SOGGA gives GeLi2S4Zn [Pc] a computed widest gap near the Fermi level of 2.722 eV and a computed gap between filled and empty levels of 2.722 eV. Experiment gives GeLi2S4Zn (Pc) a band gap of 3.49 eV (β, monoclinic). r2SCAN predicts that HfLaNO2 [I212121] has a computed widest gap near the Fermi level of 2.867 eV and a computed gap between filled and empty levels of 2.867 eV. When HfLaNO2 (Pnma) is measured, the band gap is 3.35 eV. DD-PBE0 predicts that neutral Hf on the Pb site (site 1 of 2) in HfO6Pb2Sn [R3] (cell size N_atoms = 30) has a computed widest gap near the Fermi level of 3.138 eV and a computed gap between filled and empty levels of 3.138 eV. M08-HX gives Cs on the Rb site in HK2RbTe [P4/mmm] (with 25% cesium) a computed widest gap near the Fermi level of 5.335 eV and a computed gap between filled and empty levels of 5.335 eV.